DFT (r2SCAN) run on BaLaIr2Ge2 [#99] finished: V/N = 24 Å³ per atom
PBEsol on HSE06 bands + spin-orbit coupling run on GaAl3N4 [#38], +1% strain applied along the [100] axis finished: directionally averaged electron mobility at 300 K = 553.0 cm²/Vs, electron mobility parallel to the applied stress at 300 K = 542.7 cm²/Vs, mean transverse electron mobility (⊥ to the loading axis, 300 K) = 558.1 cm²/Vs, Tr(μh)/3 at T = 300 K = 34.23 cm²/Vs, μh along the stress axis at 300 K = 44.80 cm²/Vs, μp (⊥ stress, avg., 300 K) = 28.95 cm²/Vs [experimental value: Al0.75Ga0.25N (alloy, P63mc): electron mobility = 26 cm²/(V s) (film, 5.6e+18 carriers per cm³, n-type, Si-doped)]
DFT (r2SCAN) run on MgAu2ZnSn [#156] finished: formation energy from the elements = -0.3 eV/atom
SOGGA run on TiRu3C [#221] finished: V/N = 13 Å³ per atom
DFT (PBEsol) run on Cr2NiAu3Pd2 [#69] finished: calculated bandgap = 0.0 eV
DFT-LDA run on ScGa2Al3 [P-4m2] finished: density of electronic states g(E) within roughly 0.2 eV on either side of the Fermi level = 0.483 states/eV per atom
DFT (r2SCAN) run on Ga2SeTe2 [Cc], -0.5% biaxial strain in the (010) plane finished: lattice parameter a = 12.39 Å, lattice parameter b = 7.123 Å, unit-cell parameter c = 7.931 Å, theoretical density = 5.226 g/cm3, average nearest-neighbor distance = 2.472 Å, shortest Ga–X distance (X in the first shell) = 2.353 Å
MACE-MPA-0 (machine-learned potential) run on TiAlCu2 [P4/nmm] finished: bulk modulus B = 132 GPa
DFT (PBEsol) run on Al4AsTe3 [I4/mmm] finished: V/N = 23 Å³ per atom
PET-OMat-S (machine-learned potential) run on RuIrNiAl3 [#156] finished: frequency of the lowest Γ-point optical mode (negative values denote imaginary frequencies) = 153.1 cm⁻¹
DFT (r2SCAN) run on Sr2Ag6AlGa3 [#187] finished: formation energy from the elements = -0.2 eV/atom
DFT (r2SCAN) run on tetragonal rutile stannic oxide, -3% strain applied along the [110] axis (remark: without LO-TO splitting) finished: highest Γ-point phonon frequency = 803 cm⁻¹ [experimental value: unstrained SnO2 (rutile, P42/mnm): highest zone-centre phonon = 782 cm⁻¹ (single crystal, B2g)]
PET-MAD-S 1.6 (machine-learned potential) run on iridium, +0.8% strain applied along the [110] axis finished: V/N = 14 Å³ per atom [experimental value: unstrained Ir (Fm-3m): volume = 14.15 Å³/atom (diffraction)]
SevenNet-0 (machine-learned potential) run on Ca3InO [#221] finished: bulk modulus B = 52 GPa
DFT (PBEsol) run on ZnTiF6 [P-1] finished: theoretical density = 3.417 g/cm3, average nearest-neighbor distance = 1.887 Å, lattice parameter a = 5.333 Å, lattice parameter b = 5.334 Å, unit-cell parameter c = 5.437 Å, ⟨dNN⟩ (Zn site, 6-fold coordination) = 2.016 Å
DFT (r2SCAN) run on InBiTe2 [R-3m] finished: V/N = 34 Å³ per atom